* Mg2STe (P3m1), -2% biaxial strain in the (0001) plane: RPBE theoretical VBM–CBM gap 1.48 eV
* SnPbBr4 (P2/m): PBE+rVV10L theoretical VBM–CBM gap 1.94 eV
* Ga2InAs3 (P3m1, #156): B3LYP theoretical VBM–CBM gap 0.81 eV
* Sc4AlGaN6 (C2/m), +0.8% biaxial strain in the (001) plane: PBEsol0 theoretical VBM–CBM gap 2.42 eV
* β-quartz GeO2 (P6222): B3LYP theoretical VBM–CBM gap 5.47 eV; vs expt.: GeO2 (rutile, P42/mnm): band gap = 4.6 eV
* Ba2Na2H3F3 (P-4m2, #115), pressure: 12 GPa: PBEsol theoretical VBM–CBM gap 3.52 eV
* MoSTe (R3m, #160), +3% biaxial (0001) strain at constant perpendicular cell length: GW (G0W0 from PBE) theoretical VBM–CBM gap 0.56 eV
* Sr3Zr2NbO9 (P-3m1), +0.75% uniaxial strain along [11-20]: PBE theoretical VBM–CBM gap 0.00 eV
* CdMnNF (P-6m2, #187), pressure: 5 GPa: PBEsol theoretical VBM–CBM gap 0.00 eV
* AlB3As4 (Imm2, #44): HSE06@PBE theoretical VBM–CBM gap 0.88 eV
* Co3Ti3Ge2Si (P-6, #174), biaxial ε∥ = -2%, (0001) plane: SCAN theoretical VBM–CBM gap 0.00 eV
* WZnO4 (P2/c, #13): HSE06@PBE theoretical VBM–CBM gap 4.67 eV
* ZnMgO2 (P4/mmm, #123), +3% biaxial (001) strain at constant perpendicular cell length: HSE06@PBE theoretical VBM–CBM gap 2.82 eV; vs expt.: Mg0.5Zn0.5O (alloy): band gap = 4.5 eV (film, metastable solid solution)
* GeSi3O8 (P2/m, #10), biaxial ε∥ = +1%, (010) plane: r²SCAN theoretical VBM–CBM gap 4.55 eV
* InAl5 (C2/m), +4.5% uniaxial strain along [001]: PBEsol theoretical VBM–CBM gap 0.00 eV
* TiWZr2Se8, 2D form: r²SCAN theoretical VBM–CBM gap 0.00 eV
* Pb2HgH6 (I4/mmm): LAK theoretical VBM–CBM gap 0.00 eV
* Ba2ZrSnO6 (P4/mmm): HSE06@PBE theoretical VBM–CBM gap 3.61 eV; vs expt.: BaZr0.5Sn0.5O3 (alloy, Pm-3m): band gap = 4.2 eV (UV-vis diffuse reflectance at room temperature)
* Pt2SSe3, 2D form, -2% in-plane biaxial strain: PBE theoretical VBM–CBM gap 1.37 eV
* ZrSe3 (P21/m, #11), -1% uniaxial strain parallel to [010]: r2SCAN+D3(BJ) theoretical VBM–CBM gap 0.53 eV; vs expt.: unstrained ZrSe3 (ZrSe3 type, P21/m): optical gap = 1.25 eV
* Zn3HgS4 (Pm, #6), biaxial ε∥ = +1%, (010) plane: HSE06@PBE theoretical VBM–CBM gap 2.06 eV
* cubic perovskite MgRbF3 (Pm-3m, #221): HSE06@PBE theoretical VBM–CBM gap 9.14 eV
* Zr2CaSrO6 (Imm2, #44): LDA theoretical VBM–CBM gap 3.69 eV
* Nb3TaO8 (Cmmm, #65), -1% uniaxial strain parallel to [001]: r²SCAN theoretical VBM–CBM gap 0.00 eV